| Formula | Space group | Theory | Result | measured |
|---|---|---|---|---|
| K2PtP2 | Cmcm | r2SCAN | formation energy ΔEcp relative to the most competing phases 20 meV atom⁻¹ | - |
| orthorhombic LaPdGa2 | Cmcm, no. 63 | r2SCAN | shear modulus 35 GPa; modulus of elasticity 93 GPa | - |
| triclinic ferric orthophosphate (FePO4) | P1, no. 1 | r2SCAN | mean atomic volume 18.4 Å3/atom | FePO4 (P3121): volume 13.94 Å³/atom (diffraction) |
| MnVO3 | R-3 | r2SCAN | ρ_calc 4.92 g cm⁻³; formation energy ΔEcp relative to the most competing phases 1 meV atom⁻¹ | - |